Ba4Te2PS7 [P1], close dopant pair / BEEF-vdW / calculated widest gap near the Fermi level 1.061 eV / calculated gap between filled and empty levels 1.061 eV
Co3Cu3S8 [R-3m] / PBEsol / lattice constant a 6.598 Å / lattice constant c 16.57 Å
Ti2Te3 [C2/m] / LDA / density of states within about 0.2 eV of the Fermi level 0.890 states/eV per atom
Ba2InO4 (1 0 0) [I4/mmm], thickness t = 10.5 Å / SevenNet-l3i5 (machine-learned potential) / surface energy 0.63 J/m²
Ca2B2SiO7 [P-42_1m] / PBEsol / volume 10.0 Å³ per atom; vs lab value: volume 10.19 Å³/atom (diffraction)
Pd2In [Pnma], (010) surface, 4.2 Å film / PET-MAD-S 1.6 (machine-learned potential) (remark: doubtful: the cells may differ in a second way, such as a distortion that only some of them made, so their differences needn't come from the stated change) / surface energy 1.34 J/m²
VOCl [Pmmn], sheet, 2 layers / LDA / density of states within about 0.2 eV of the Fermi level 0.987 states/eV per atom / spin polarisation near the Fermi level 100 % / largest spin moment on one atom 1.495 μB
ScMnRuSi2 (1 0 0) [I-4m2], thickness t = 3.9 Å / r2SCAN / density of states within about 0.2 eV of the Fermi level 0.541 states/eV per atom / spin polarisation near the Fermi level 41.27 % / largest spin moment on one atom 3.908 μB